DFT (PBEsol) run on beta-Ga2Se3 (Cc) finished: V/N = 24.3 Å³/atom; vs lab value: volume 24.56 Å³/atom (diffraction)
DFT (PBEsol) run on K₄SnGeSe₂Te₂ (#6) finished: V/N = 36.6 Å³/atom
r2SCAN meta-GGA run on intermetallic HfCu₄Zn (#216) finished: V/N = 13.4 Å³/atom
PET-OMat-S (machine-learned potential) run on intermetallic Ti₃WRu₄ (#123) finished: V/N = 14.7 Å³/atom
r2SCAN meta-GGA run on intermetallic TiIrRhCu (#216) finished: V/N = 13.7 Å³/atom
AM05 run on intermetallic Mg₄Au₄GaHg₃ (#215) finished: V/N = 21.8 Å³/atom
MACE-MPA-0 (machine-learned potential) run on Sn₂GeSe₃ (#156), +1.6% biaxial strain in the (11-20) plane finished: V/N = 26.4 Å³/atom
HSE12s+SOC run on BaPdZn2 (R-3m), +1.2% biaxial strain in the (0001) plane finished: V/N = 25.4 Å³/atom
DFT (PBEsol) run on Ga₂AlNP₂ (#156) finished: V/N = 17.1 Å³/atom
MACE-MPA-0 (machine-learned potential) run on intermetallic Y₂RuCo₃ (#166) finished: V/N = 16.2 Å³/atom
r2SCAN meta-GGA run on LaNi₂Si₂ (lanthanum nickel silicide) (#139) finished: V/N = 16.3 Å³/atom
HSE06 hybrid DFT run on KTaO3 (Pm-3m) finished: V/N = 12.7 Å³/atom; vs lab value: volume 12.69 Å³/atom (298 K, diffraction)
DFT-LDA run on ilmenite-type ZnTiO₃ (#148) finished: V/N = 9.9 Å³/atom
DFT (PBEsol) run on Sr₂AuAs (strontium gold arsenide) (#166) finished: V/N = 30.9 Å³/atom
DFT (PBEsol) run on SrLaAu4 (Cmmm) finished: V/N = 24.1 Å³/atom
MS-PBEl run on HfNbSnC (hafnium niobium tin carbide) (#164) finished: V/N = 16.4 Å³/atom
r2SCAN meta-GGA run on ZrRuC (P-62m) finished: V/N = 12.6 Å³/atom
r2SCAN+rVV10 run on SnCd₃Se₂Te₂ (#160) finished: V/N = 26.0 Å³/atom
DFT-LDA run on intermetallic Sc₃Pt₂Zn (#123) finished: V/N = 17.0 Å³/atom
DFT (PBEsol) run on BaAg₂S₂ (barium silver sulfide) (#141) finished: V/N = 25.6 Å³/atom; vs lab value: BaAg2S2 (P-3m1): volume 23.97 Å³/atom (diffraction)
PET-OMat-S+D3(BJ) (machine-learned potential) run on InAl₄PAs₄ (#160), +1% biaxial strain in the (0001) plane finished: V/N = 23.6 Å³/atom
rSCAN run on Mg₃BeN₂O (#123) finished: V/N = 10.1 Å³/atom
DFT (PBEsol) run on BaSr3Mg2As2P2 (Cm) finished: V/N = 28.0 Å³/atom
PET-MAD-S 1.6 (machine-learned potential) run on MgZnO₂ (magnesium zinc oxide) (#186) finished: V/N = 11.8 Å³/atom